Computed values

MgSnSi2O6 in R3, sheet, 1 layer by HSEsol (remark: doubtful) → electron affinity 0.6 eV
Sc2S3 in No. 15, (010)-oriented surface, d_slab = 16.3 Å by WC → electron affinity 4.4 eV
LiSrBi in P4/nmm, (100) surface, 12.0 Å film by MVS → electron affinity 2.4 eV
C2N2H5Cl in No. 36, ultrathin sheet, thickness 1 layer by TASK (remark: doubtful) → electron affinity 1.8 eV
α-SnSe in Pnma, sheet, 1 layer by rev-vdW-DF2 → electron affinity 3.6 eV [experimental value: SnSe (orthorhombic (GeS-type, Pnma)): electron affinity 4.03 eV ((100) face, photoemission plus optical absorption)]
ordered Hf0.5Zr0.5O2 in No. 141, (110)-oriented surface, d_slab = 7.1 Å by DFT-LDA → electron affinity 2.3 eV
LiMgCl2Br in No. 11, (010)-oriented surface, d_slab = 5.6 Å by HSE06 hybrid DFT → electron affinity 2.2 eV
ScAl5N6 in P31m, (10-10) surface, 14.3 Å film by DFT-LDA → electron affinity 3.0 eV